First-principles data

PET-OMAD-S (machine-learned potential) run on lanthanum oxybromide (LaOBr) [No. 129], at p = 1.5 GPa finished: volume = 20.9 Å³ per atom [lab value: LaOBr (P4/nmm) at ambient pressure: volume 21.31 Å³/atom (diffraction)]
PET-OMat-S (machine-learned potential) run on BaFe2PAs [Fmm2] finished: volume = 19.2 Å³ per atom